Computed values

r²SCAN+rVV10 gives hexagonal NbPb7S2 (space group P-6m2) a V/N of 26.9 Å³/atom.
r2SCAN predicts that orthorhombic NbCoAs (space group Pnma) has a V/N of 13.9 Å³/atom.
When CaFeOS (P63mc) is measured, the volume is 17.29 Å³/atom (293 K, diffraction). r2SCAN predicts that hexagonal CaFeOS (space group P63mc) has a V/N of 17.0 Å³/atom.
PBE gives Sr2FeSbO6 (space group P21/c) a V/N of 12.9 Å³/atom.
r2SCAN predicts that hexagonal ScPtGa (space group P-62m) has a V/N of 17.2 Å³/atom.
r2SCAN predicts that CoGa2 (space group P4/mmm) has a V/N of 14.6 Å³/atom.
HSEsol gives cubic CsTlCl2 (space group Fm-3m) a V/N of 30.4 Å³/atom.
r2SCAN gives BeGaAsTe (space group Pca21) a V/N of 22.6 Å³/atom.
r2SCAN predicts that orthorhombic FePbAs (space group Pmma) has a V/N of 21.8 Å³/atom.
r2SCAN predicts that triclinic Li5Mn3O8 (space group P1) has a V/N of 8.3 Å³/atom.
r2SCAN gives rhombohedral LiYSe2 (space group R-3m) a V/N of 23.2 Å³/atom.
r2SCAN gives monoclinic NaMoO2 (space group C2/m) a V/N of 11.2 Å³/atom.
r2SCAN predicts that cubic Ba2PbBiO6 (space group Fm-3m) has a V/N of 16.2 Å³/atom.
r2SCAN predicts that orthorhombic Pb2ReTcO6 (space group Imma) has a V/N of 14.1 Å³/atom.
HSE06+D3 gives rhombohedral VTcF6 (space group R-3) a V/N of 13.4 Å³/atom.
r²SCAN+rVV10 gives orthorhombic RbNaO (space group Cmcm) a V/N of 20.9 Å³/atom.
r²SCAN+rVV10 predicts that AgCuIBr (space group R3m) has a V/N of 25.5 Å³/atom.
r²SCAN+rVV10 gives hexagonal WMoSi4N8 (space group P-6m2) a V/N of 10.3 Å³/atom.
r²SCAN+rVV10 predicts that orthorhombic TlHgCl3 (space group Pnma) has a V/N of 26.8 Å³/atom.
As measured, KCrF3 (I4/mcm) has a volume of 14.69 Å³/atom (diffraction). PBE gives trigonal KCrF3 (potassium chromium trifluoride) (space group P3121) a V/N of 15.1 Å³/atom.
When CaH2 (Pnma) is measured, the volume is 11.98 Å³/atom (diffraction). r²SCAN+rVV10 gives cotunnite-type calcium hydride a V/N of 11.7 Å³/atom.
r2SCAN gives trigonal Na2PuF6 (space group P321) a V/N of 12.4 Å³/atom.
r2SCAN gives BaAlSnBi (space group I4/mmm) a V/N of 32.1 Å³/atom.
Measurements on LiDyO2 (P21/c) find a volume of 13.18 Å³/atom (diffraction). HSE06 predicts that monoclinic LiDyO2 (space group P21/c) has a V/N of 12.9 Å³/atom.
r2SCAN gives monoclinic Ca2PtRhO6 (space group P21/m) a V/N of 11.3 Å³/atom.
r²SCAN+U predicts that orthorhombic KMn3O6 (space group Cmcm) has a V/N of 14.2 Å³/atom.
r2SCAN gives rhombohedral CsYS2 (space group R-3m) a V/N of 29.2 Å³/atom.
r2SCAN gives orthorhombic K2LiAlP2 (space group Ibam) a V/N of 23.0 Å³/atom.
As measured, LiZnP (F-43m) has a volume of 16.08 Å³/atom (diffraction). r2SCAN gives LiZnP (space group F-43m) a V/N of 15.2 Å³/atom.
r2SCAN gives monoclinic NaLiB2O4 (space group P21/c) a V/N of 9.8 Å³/atom.
r2SCAN gives trigonal SrHgF3 (space group P-3m1) a V/N of 18.0 Å³/atom.
r2SCAN predicts that K2Cu2Cd(CN)6 (space group C2/m) has a V/N of 18.3 Å³/atom.